DFT results

| formula | space group | system | theory | remark | average volume per atom [Å³ per atom] | experimental value |
|---|---|---|---|---|---|---|
| CaF2-type NiSi2 | - | - | PBE | - | 13 | volume 13.17 Å³/atom (diffraction) |
| δ′-LiAl3 | Pm-3m | - | PBEsol | - | 16 | - |
| KF | Fm-3m | - | PBE+D3(BJ) | - | 19 | volume 19.11 Å³/atom (diffraction) |
| Ni3Al4 | C2/m | under uniaxial strain of +0.5% in the [010] direction | LDA | - | 14 | - |
| AlLi | P-6m2 | - | PBE | - | 16 | - |
| BaPbGe2O6 | P4/mmm | - | PBEsol | - | 12 | - |
| AgLiO | P4/mmm | P = 2.5 GPa | PET-OMAD-S (machine-learned potential) | - | 11 | - |
| Cd2Bi | P6/mmm | - | r2SCAN | - | 26 | - |
| Pt4GeSi3 | Cmc21 | -0.5% biaxial strain in the (001) plane | PET-OMAD-S (machine-learned potential) | - | 15 | - |
| MgCdCo4O6 | Cm | - | CHGNet 0.3.0 (machine-learned potential) | not the ground state | 13 | - |
| Pt2AgCu5 | Cmmm | -0.75% biaxial strain in the (010) plane | PBE | - | 14 | - |
| CuGaSe2 | P4/mmm | - | PET-OMat-S (machine-learned potential) | - | 19 | CuGaSe2 (I-42d): volume 21.76 Å³/atom (293 K, diffraction) |
| InAl2BP4 | P3m1 | under uniaxial strain of +0.75% in the [0001] direction | PBEsol | - | 19 | - |
| PbSi4C5 | I-4 | - | PET-OMat-S (machine-learned potential) | - | 12 | - |
| PtNiGeSi | Pm | P = 5 GPa | WC | - | 14 | - |
| Rb2PbPBr | Cmmm | - | PBE | - | 41 | - |